DFT-PBEsol predicts that Cd2ZnTe3 (I-4m2) (-2% uniaxial strain along [001]) has a lowest zone-center optical phonon frequency (negative if imaginary) of 29.88 1/cm. DFT (LDA) predicts that La$_{2}$Ni$_{8}$GaCu (P$\bar{6}$m2, hexagonal) has a heat of formation of -0.3 eV/atom. DFT-PBEsol gives MgAg$_{2}$ (Immm, orthorhombic) a heat of formation of -0.2 eV/atom. PET-OMAD-S (machine-learned potential) predicts that Sc5In2N7 (Immm) has a volume of 12 Å³/atom. DFT-PBEsol predicts that RuNiCu$_{2}$ (Pmm2, orthorhombic) has a density of states within about 0.2 eV of the Fermi energy of 1.104 states/eV per atom and a mean Fermi velocity ⟨v$_{F}$⟩ of 2.255 10⁵ m/s. As measured, unstrained MnO2 (P42/mnm) has an ordered moment of 2.34 μB (for Mn). PBEsol+U gives MnO$_{2}$ (manganese dioxide) (P4$_{2}$nm, tetragonal) (ε$_{biax}$ = +1.5% in the (001) plane) a max. atomic spin moment m$_{s}$ of 2.995 μ_B. PBE0@PBE predicts that γ-Ge3N4 (Fd-3m) has a theoretical direct gap E$_{g}$,dir of 4.112 eV. DFT-PBE gives CoVO$_{4}$ (Cmmm, orthorhombic) (ε$_{biax}$ = +2% in the (100) plane, all other strains zero) a density of states within about 0.2 eV of the Fermi energy of 0.561 states/eV per atom and an average in-plane stress (tensile positive) of 10.64 GPa. DFT (LDA) gives Sn$_{3}$S$_{5}$Se (P3m1, trigonal) (ε$_{biax}$ = -0.75% in the (0001) plane) a hole effective mass (harmonic mean over directions) of 0.624 m_e, a strain energy per atom of 1.168 meV atom⁻¹ and an average in-plane stress (tensile positive) of -1.150 GPa. DFT-PBEsol gives Hf$_{2}$GeSiO$_{8}$ (C2/m, monoclinic) a theoretical direct gap E$_{g}$,dir of 1.585 eV. PW91 predicts that VB (vanadium monoboride) (Fm$\bar{3}$m, cubic) has a density of states within about 0.2 eV of the Fermi energy of 0.270 states/eV per atom and a mean Fermi velocity ⟨v$_{F}$⟩ of 4.214 10⁵ m/s. WC predicts that VCo$_{2}$Sn (Fm$\bar{3}$m, cubic) has a density of states within about 0.2 eV of the Fermi energy of 0.972 states/eV per atom, a mean Fermi velocity ⟨v$_{F}$⟩ of 1.610 10⁵ m/s, a spin polarization near the Fermi level of 79.00 % and a max. atomic spin moment m$_{s}$ of 1.063 μ_B. DFT-PBEsol gives Co2ZnO3 (C2/m) (spins ferromagnetic) a net spin moment of 1.0 μ_B/atom. In the lab, unstrained GaAs (F-43m) shows a volume of 22.59 Å³/atom (diffraction). MACE-MPA-0+D3(BJ) (machine-learned potential) gives 2H-gallium(III) arsenide (+0.75% axial strain in the [0001] direction) a volume of 23 Å³/atom. DFT-PBEsol predicts that CdSnO3 (C2/m) (-2.4% biaxial strain in the (100) plane, other dimensions held) has a CBM effective mass of 0.19 m_e. As measured, unstrained LaAlO3 (perovskite, Pm-3m) has a = 3.79 Å (cubic perovskite cell). As measured, unstrained LaAlO3 (pseudocubic perovskite, R-3c) has a density of 6.51 g/cm³ (single crystal, 298 K). DFT-PBEsol predicts that cubic perovskite lanthanum aluminum oxide (ε$_{biax}$ = +1% in the (111) plane) has a lattice parameter a of 3.791 angstrom, a crystal density of 6.520 g/cc, a mean nearest-neighbour distance of 2.050 angstrom, a shortest O–neighbor distance in the first coordination shell of 1.895 angstrom, a d$_{max}$ from O to its first coordination shell of 1.895 angstrom and a strain component in the direction normal to (111) of -0.471 %. Experimentally, Sr2GaSbO6 (I4/m) has a band gap of 3.52 eV (powder, 295 K, diffuse reflectance). DFT-HSE06 predicts that cubic double perovskite Sr$_{2}$GaSbO$_{6}$ has a theoretical bandgap of 2.8 eV. DFT (LDA) gives Sc$_{2}$TaNbSe$_{6}$ (R3, rhombohedral) a theoretical bandgap of 0.0 eV. DFT-PBEsol predicts that PdRuCo$_{8}$ (P2/m, monoclinic) (ε$_{biax}$ = -3% in the (010) plane) has a density of states within about 0.2 eV of the Fermi energy of 1.287 states/eV per atom, a spin polarization near the Fermi level of -30.58 %, a max. atomic spin moment m$_{s}$ of 1.703 μ_B and an average in-plane stress (tensile positive) of -13.88 GPa. PBE+D3(BJ) gives BiSb3Se4Te2 (Pm) (-1.5% biaxial strain in the (001) plane) (remark: doubtful) a CBM effective mass of 0.12 m_e. PBE+D3(BJ) predicts that W$_{2}$Mo$_{2}$S$_{3}$Se$_{5}$ (Cm, monoclinic) (remark: doubtful) has a CBM effective mass of 0.52 m_e. DFT-PBEsol gives Nb$_{2}$TiVO$_{8}$ (C2/m, monoclinic) a volume of 11 Å³/atom. PET-OMat-S (machine-learned potential) gives PbCdS2 (R3m) (at 6 GPa) a volume of 27 Å³/atom. DFT-PBE gives α-titanium (P6$_{3}$/mmc, hexagonal) (+0.5% axial strain in the [1$\bar{1}$00] direction) a mean strain normal to the load axis of -0.160 %. DFT-PBE gives SnGeSi2O8 (C2) (+2% uniaxial strain along [100], other dimensions held) a hole effective mass (harmonic mean over directions) of 3.475 m_e, a strain energy per atom of 0.430 meV atom⁻¹ and a σ (uniaxial, tension positive) of 0.668 GPa. DFT-PBE predicts that LiC (Fm-3m) (remark: doubtful: it includes the strain energy of another functional's geometry) has a ΔE relative to Immm of 1982 meV atom⁻¹. DFT (LDA) gives VS2 (Pbcn) (remark: doubtful: it includes the strain energy of another functional's geometry) a heat of formation of -1.0 eV/atom. DFT-PBEsol predicts that Os$_{4}$Hg$_{3}$Si$_{3}$ (C2/m, monoclinic) has a heat of formation of 0.1 eV/atom. PET-MAD-S 1.6 (machine-learned potential) predicts that Nb$_{4}$WSi$_{5}$ (R$\bar{3}$m, rhombohedral) has a Voigt–Reuss–Hill shear modulus of 56.56 GPa, a Young's modulus (Voigt–Reuss–Hill average) of 150.6 GPa, an elastic stiffness c11 of 222.8 GPa, an elastic stiffness c12 of 92.43 GPa, an elastic stiffness c13 of 131.6 GPa and an elastic stiffness c33 of 180.1 GPa. DFT (LDA) predicts that Cd3In2GeO8 (Cm) (-3% uniaxial strain along [100]) has a theoretical direct gap E$_{g}$,dir of 0.634 eV. DFT-PBEsol gives ScGaAlN3 (I4mm) (-1% biaxial strain in the (001) plane) a strain component in the direction normal to (001) of 0.905 %. DFT-PBEsol gives Ti2GeO6 (C222) (+1.2% uniaxial strain along [100]) a lattice parameter a of 5.727 angstrom, a cell length b of 9.655 angstrom, a c lattice constant of 6.137 angstrom, a crystal density of 2.587 g/cc, a mean nearest-neighbour distance of 1.771 angstrom and a shortest Ge–neighbor distance in the first coordination shell of 1.743 angstrom.